Calculated properties

Calculations on the (10-10) BeSTe2Zn2 surface (P63mc, No. 186) (10.4 Å slab) with HSE06 yield a computed minimum direct band gap of 2.240 eV.
With HSE06, we obtain for the (001) trirutile-type Bi2MgO6 surface (14.7 Å slab) a computed minimum direct band gap of 1.666 eV. Experimentally, Bi2MgO6 (P42/mnm) has a band gap of 1.8 eV (approximate, n-type conducting).
With HSE06, we obtain for the (11-20) CdSe2Zn surface (R3m, No. 160) (10.3 Å slab) a computed minimum direct band gap of 2.381 eV. Experimentally, bulk CdSe2Zn (alloy, F-43m) has a band gap of 2.1 eV (experimental value quoted from Adachi's 2009 compilation).
With TASK, we obtain for Cl2KTl (Fm-3m, No. 225) a computed minimum direct band gap of 6.307 eV.